{"compound": "MgCeNi2P2", "space_group": "P-3m1", "method": "N12", "remark": "doubtful: it relaxed to a cell whose proportions differ from the given one's by over 8%", "calculated E_g [eV]": 0.0}
{"compound": "LaSnO2Br", "space_group": "I4mm", "method": "HSE06", "calculated E_g [eV]": 3.3}
{"compound": "Y2S2Te", "space_group": "I4/mmm", "system": "on the lattice of Bi2S2Te", "method": "r2SCAN", "calculated E_g [eV]": 0.6}
{"compound": "Zr2TiCo3Cu6", "space_group": "Fmmm", "system": "under biaxial strain of -0.8% in the (001) plane", "method": "HSE06", "calculated E_g [eV]": 0.0}
{"compound": "Ag2ZrSSe2", "space_group": "Cmc2_1", "method": "r²SCAN0", "calculated E_g [eV]": 2.5}
{"compound": "MgHg5S2Te4", "space_group": "P3m1", "system": "+2.4% biaxial strain in (0001), no Poisson relaxation", "method": "TM", "calculated E_g [eV]": 0.0}
{"compound": "Mn3Ir", "space_group": "Pm-3m", "method": "HSE06", "calculated E_g [eV]": 0.0, "experiment": "band gap = 0 eV (L12 (AuCu3 type), metallic, no gap)"}
{"compound": "Y3Si7", "space_group": "Cmmm", "method": "r2SCAN", "calculated E_g [eV]": 0.0}
{"compound": "Ba2LaTaO6", "space_group": "C2/m", "system": "-1% axial strain in the [100] direction", "method": "HSE06", "calculated E_g [eV]": 5.1}
{"compound": "SrMgAl4", "space_group": "F-43m", "method": "HSE06", "calculated E_g [eV]": 0.0}
{"compound": "zinc antimonate", "space_group": "P-31m", "method": "B3PW91", "calculated E_g [eV]": 3.4, "experiment": "ZnSb2O6 (P42/mnm): band gap = 3.31 eV (single crystal, 295 K, UV-vis absorption edge)"}
{"compound": "LiAg2TaSe4", "space_group": "I-4", "method": "r²SCAN0", "calculated E_g [eV]": 2.9}